Simulation summary

## monoclinic Tl2Ba3I8 (C2)
r²SCAN+rVV10 results
atomic volume: 43.0 Å³ per atom

## trigonal RbThTeF3 (P3m1)
DFT-r2SCAN results
atomic volume: 21.8 Å³ per atom

## Zr3Os2Pt (P-3m1)
DFT-r2SCAN results
atomic volume: 17.9 Å³ per atom

## orthorhombic Li3La (Cmcm)
DFT-r2SCAN results
atomic volume: 25.8 Å³ per atom

## Cs4ZrTe3Se (Pnma)
r²SCAN+rVV10 results
atomic volume: 47.4 Å³ per atom

## orthorhombic SnICl (Pnma)
HSE06+D3 results
atomic volume: 29.8 Å³ per atom

## orthorhombic In3AsSe3 (Pmm2)
DFT-r2SCAN results
atomic volume: 30.1 Å³ per atom

## Pb2Si2PoO8 (R-3m)
r²SCAN+rVV10 results
atomic volume: 13.3 Å³ per atom

## monoclinic UO2(SO3) (P21/m)
DFT-r2SCAN results
atomic volume: 16.1 Å³ per atom

## Lu2GeC (P63/mmc)
r²SCAN+rVV10 results
atomic volume: 18.7 Å³ per atom

## hexagonal PbTe (P63/mmc)
r²SCAN+rVV10 results
atomic volume: 34.5 Å³ per atom
experiment: PbTe (Fm-3m): volume = 33.61 Å³/atom (298 K, diffraction)

## monoclinic CuIr2Te4 (P2/m)
DFT-r2SCAN results
atomic volume: 22.6 Å³ per atom

## In(NO2)Cl2 (C2/c)
rev-vdW-DF2 results
atomic volume: 20.7 Å³ per atom

## Zr2Te (P4/nmm)
r²SCAN+D4 results
atomic volume: 24.9 Å³ per atom

## cubic perovskite CsCaH3
r²SCAN+rVV10 results
atomic volume: 19.1 Å³ per atom

## alpha-Ga2O3 (R-3c)
DFT-r2SCAN results
atomic volume: 9.6 Å³ per atom
experiment: Ga2O3 (C2/m): volume = 10.44 Å³/atom (273 K, diffraction)

## Gd2SbO4Br (P4/mmm)
r²SCAN+rVV10 results
atomic volume: 17.5 Å³ per atom

## K2SbO2(PO4) (Pnma)
r²SCAN+rVV10 results
atomic volume: 15.0 Å³ per atom
experiment: volume = 15.32 Å³/atom (diffraction)

## tetragonal CsBr2F (P4/mmm)
rev-vdW-DF2 results
atomic volume: 32.8 Å³ per atom

## SbIO2F4 (P-1)
r²SCAN+D4 results
atomic volume: 16.1 Å³ per atom

## orthorhombic BaF6 (Fddd)
DFT-r2SCAN results
atomic volume: 17.2 Å³ per atom

## trigonal LuAl2Si2 (P-3m1)
DFT-r2SCAN results
atomic volume: 19.2 Å³ per atom

## LiSn(CN2)N (R3m)
DFT-r2SCAN results
atomic volume: 11.6 Å³ per atom

## ScAl2Te4 (R-3m)
DFT-PBEsol results
atomic volume: 30.1 Å³ per atom

## Sn5Sb4Te3 (P-3m1)
r²SCAN+rVV10 results
atomic volume: 29.9 Å³ per atom

## hexagonal Zr6MoBi2 (P-62m)
DFT-PBEsol results
atomic volume: 22.1 Å³ per atom

## TiMoB4 (Immm)
DFT-PBEsol results
atomic volume: 8.4 Å³ per atom

## CaF2-type CoSi2
DFT-r2SCAN results
atomic volume: 12.5 Å³ per atom
experiment: volume = 12.87 Å³/atom (diffraction)

## LiBrO3·H2O (P1)
rev-vdW-DF2 results
atomic volume: 11.4 Å³ per atom

## K2TeI2Br4 (I4/m)
r²SCAN+rVV10 results
atomic volume: 35.5 Å³ per atom

## Li2AgAl5 (P4/mmm)
DFT-r2SCAN results
atomic volume: 16.1 Å³ per atom

## hexagonal Zr3FeAl3Ge2 (P-62m)
DFT-r2SCAN results
atomic volume: 17.0 Å³ per atom